DFT results

formula & space group & case & observed & method & remark & V/N [Å³ per atom] \\
\hline
Cu$_{2}$Se & Cmcm & - & Cu2Se (F-43m): volume = 16.60 Å³/atom (diffraction) & SevenNet-l3i5 (machine-learned potential) & - & 18.5 \\
β-RbCuC$_{2}$ & - & - & volume = 24.47 Å³/atom (diffraction) & PET-MAD-S 1.6+D3(BJ) (machine-learned potential) & - & 24.3 \\
Cu$_{8}$Ge & I4/mmm & - & - & PET-MAD-S 1.6 (machine-learned potential) & - & 11.9 \\
Ag2In5 & C2/m & - & - & HSE06 & - & 23.4 \\
ZrAl3-type MnPd$_{3}$ & - & under biaxial strain of -2% in the (100) plane & unstrained MnPd3 (I4/mmm): volume = 14.83 Å³/atom (diffraction) & PBEsol & - & 14.2 \\
HfMn$_{3}$Ga$_{8}$ & P3m1 & pressure: 6 GPa & - & SevenNet-l3i5 (machine-learned potential) & - & 15.4 \\
LuScH2ClI3 & P3m1 & - & - & rVV10 & - & 23.2 \\
Cu$_{6}$Ge & R$\bar{3}$m & pressure: 4 GPa & - & PBEsol & - & 11.6 \\
L10-ordered PtFe & - & - & volume = 13.80 Å³/atom (diffraction) & PBEsol & not the ground state & 13.3 \\
V10Fe & C2/m & - & - & TM & - & 12.9 \\
AgSbS$_{16}$F$_{6}$ & C2/c & pressure: 2 GPa & AgSbS16F6 (C2/c) at ambient pressure: volume = 21.92 Å³/atom (diffraction) & rVV10 & - & 19.7 \\
Sc2HfZr3Al6 & C2 & Imm2 order with 33% unlike pairs & - & PBEsol & doubtful: it relaxed to a cell whose proportions differ from the given one's by over 8% & 18.7 \\
KAlTe$_{2}$ & Cccm & - & - & SevenNet-l3i5+D3(BJ) (machine-learned potential) & - & 34.5 \\
K$_{3}$Na$_{6}$SbAs$_{2}$O$_{12}$ & I222 & - & - & PBEsol & - & 15.5 \\
VFeCoAg & Pmmm & - & - & PBEsol & doubtful & 12.4 \\
CoAsS & P2/m & - & CoAsS (Pca21): volume = 14.51 Å³/atom (diffraction) & PBEsol & - & 14.6 \\
Sc$_{3}$CoPt$_{2}$ & P4/mmm & under biaxial strain of -1.5% in the (001) plane & - & PBEsol & - & 16.3 \\
HgZn$_{4}$S$_{2}$Te$_{3}$ & Cm & under biaxial strain of -1.5% in the (001) plane & - & r2SCAN & - & 25.5 \\
C$_{28}$H$_{18}$N$_{2}$O$_{2}$ & P2$_{1}$/c & pressure: 4.5 GPa & C28H18N2O2 (P21/c) at ambient pressure: volume = 9.75 Å³/atom (296 K, diffraction) & r²SCAN+D4 & - & 7.8 \\
SnSe & Pm$\bar{3}$m & - & SnSe (Fm-3m): volume = 27.27 Å³/atom (diffraction) & MS2 & - & 23.4 \\
PtSnMoS$_{6}$ & P3m1 & - & - & rev-vdW-DF2 & - & 19.8 \\
Ni$_{4}$InSn$_{2}$Sb & I4/mmm & - & - & r²SCAN+rVV10 & - & 17.5 \\
Cs$_{2}$Ca$_{2}$PAs & I$\bar{4}$m2 & - & - & PBEsol & - & 34.7 \\
Ta5WMn4 & P4/mmm & - & - & HISS & - & 14.7 \\